DFT results

Formula; Symmetry; Case; experimental value; Functional; Remark; Result
TaBaSbO6; P312; neutral interstitial antimony, 27-atom cell; -; PBEsol; doubtful: the moment doesn't fit the electron count, so bands are partly filled on this k-mesh; "total spin magnetic moment of the cell 0.780 μB; maximum atom-resolved spin moment 0.174 μB"
Cs2K2Ag2SbBi; Pm; -; -; PET-MAD-S 1.6 (machine-learned potential); -; "Hill-averaged shear modulus GH 6.50 GPa; Young's modulus (Voigt–Reuss–Hill average) 17.22 GPa; highest Γ-point phonon frequency of the simulation cell 177.2 cm^-1; ΔH_mix relative to K4Ag2SbBi (Amm2) and Cs4Ag2SbBi (Amm2) 22.64 meV per atom"
β-Co; -; -; "Co (P63/mmc): plasma energy = 3.97 eV (Drude fit by eye to infrared optical constants), product of resistivity and mean free path = 12.2 10⁻¹⁶ Ω m² (film, by Fuchs' model, Fuchs-Sondheimer fit of resistivity against thickness); Co (cubic close-packed (fcc), nanocrystalline, Fm-3m): ordered moment = 1.8 μB (film, 21.6 nm, for Co, 300 K, SQUID magnetometry)"; PBEsol; -; "spin polarization around the Fermi energy -60.81 %; maximum atom-resolved spin moment 1.604 μB; directionally averaged bare plasma frequency 7.519 eV; ρ0λ averaged over transport directions 4.439 10⁻¹⁶ Ω m²"
TaNbN2; P321; -; -; RPBE; -; computed VBM–CBM gap 0.00 eV
Ga3In3AsP4Sb; Pm; -; -; PBE; -; ΔH_mix relative to In3Ga3As5Sb (Pm) and In3Ga3P5Sb (Pm) 3.249 meV per atom
rock-salt ScN (0 0 1) surface; Fm-3m; 11.3 Å film; -; r²SCAN; -; surface formation energy 1.37 J m⁻²
BiSbSeTe2; -; neutral tellurium-site vacancy (next to 1 Bi and 2 Sb) in a sheet, 20-atom cell; -; PBEsol; doubtful; electron affinity 4.31 eV
Hg3AsSe3SI; P63mc; sheet, 3 layers; -; PBEsol+D3(BJ); doubtful; ionization potential 4.74 eV
Ga7As3Sb4; P1; neutral gallium-site vacancy (site 4 of 7), 28-atom cell; -; r²SCAN; -; "mean outward displacement of first-shell atoms from the defect site -0.274 Å; largest host-atom relaxation distance 0.310 Å"
ZnO; -; (100) film, about 11 Å thick, with Cd for the outermost Zn; -; rev-vdW-DF2; -; electron affinity 5.12 eV
MoPt2-type Pt2V (0 0 1) surface; -; 8.4 Å film; -; PBE; -; "average distance from each atom to its closest neighbor 2.687 Å; extent of the slab's atomic coordinates along the surface normal 6.846 Å; shortest interatomic distance d_min 2.687 Å"
1T-PtSe2; P-3m1; sheet, 3 layers; -; PBE+D3(BJ); -; cleavage energy 0.72 J m⁻²
ordered Ta0.25Nb0.75; Fm-3m; neutral hydrogen interstitial, 32-atom cell; -; r²SCAN; -; average DOS within approximately ±0.4 eV of the Fermi level 1.245 states/eV per atom
α-AlF3 (10-10) surface; -; 7.1 Å film; -; PBE; -; ionization potential 9.77 eV
TiHfS2Se2; Pm; sheet, 2 layers; -; WC; doubtful; average DOS within approximately ±0.2 eV of the Fermi level 0.103 states/eV per atom
CrTiHfN3; Imm2; (010) surface, 8.6 Å film; -; vdW-DF-cx; -; "average DOS within approximately ±0.2 eV of the Fermi level 0.253 states/eV per atom; spin polarization around the Fermi energy -46.52 %; maximum atom-resolved spin moment 3.121 μB"
Ta3N5; Cmcm; -; a = 3.886, b = 10.212, c = 10.262 Å (diffraction, on the paper's own axes), density = 9.85 g/cm³; PBE; -; "unit cell dimension a 3.906 Å; lattice parameter b 10.31 Å; lattice constant c 10.35 Å; density 9.769 g/cm3; average distance from each atom to its closest neighbor 2.008 Å; shortest interatomic distance d_min 1.961 Å"
MoNb2TiN4; P2/m; neutral niobium-on-titanium antisite defect, 32-atom cell; -; PBEsol; -; average DOS within approximately ±0.4 eV of the Fermi level 0.335 states/eV per atom
Zn4SeS3; P-43m; In substituting for Zn, 1 in 16; -; HSE06; -; "computed largest eigenvalue gap in the neighborhood of the Fermi level 1.811 eV; computed HOMO-LUMO energy gap ΔEHL 0.282 eV; total spin magnetic moment of the cell 1 μB; maximum atom-resolved spin moment 0.181 μB"
SnZnSc2O6; R3; bismuth-on-tin substitution, 1 in 4; -; PBEsol; -; "total spin magnetic moment of the cell 1 μB; maximum atom-resolved spin moment 0.157 μB"
NbTaTiC3; P3m1; tin-on-tantalum substitution, 1 in 4; -; LDA; -; "unit cell dimension a 3.108 Å; lattice constant c 7.606 Å; ⟨dNN⟩ (dopant site, 6-fold coordination) 2.242 Å; volume change per atom 1.544 %"
Cu3SnO4; -; sheet; -; PBE+D3; -; average DOS within approximately ±0.4 eV of the Fermi level 0.440 states/eV per atom
CdAs (0 1 0) surface; Pbca; 7.8 Å film; -; LDA; -; electron affinity 4.03 eV
Pd2Si; P31m; -; -; r²SCAN; -; average DOS within approximately ±0.4 eV of the Fermi level 0.203 states/eV per atom
BeLiAs (1 0 0) surface; P4/nmm; 14.9 Å film; -; PBEsol; -; ionization potential 4.16 eV
SnTiS4; P-3m1; selenium-on-sulfur substitution (next to 3 Ti), 1 in 16; -; PBE+D3(BJ); -; "unit cell dimension a 3.540 Å; lattice constant c 11.39 Å; ⟨dNN⟩ (dopant site, 3-fold coordination) 2.585 Å; volume change per atom 0.901 %"
ε-FeSi; -; neutral iron-site vacancy, 32-atom cell; -; LDA; -; "total spin magnetic moment of the cell 1.998 μB; maximum atom-resolved spin moment 0.444 μB"
Bi2MnTe4; R-3m; sheet, 1 layer; -; rSCAN; -; net spin moment 0.71 Bohr magnetons per atom
Co3Ti3SiGe2; P-6; -; -; LDA; -; "average DOS within approximately ±0.4 eV of the Fermi level 0.794 states/eV per atom; maximum atom-resolved spin moment 0.000 μB"
CuCo (11-20) surface; P-6m2; 6.1 Å film; -; PBE; doubtful: it includes the strain energy of another functional's geometry; surface formation energy 2.42 J m⁻²
B4N3As; P3m1; -; -; r²SCAN; -; average DOS within approximately ±0.4 eV of the Fermi level 0.117 states/eV per atom
Zn4CdS4Te (0 1 0) surface; R3m; 8.0 Å film; -; PBE; -; surface formation energy 0.22 J m⁻²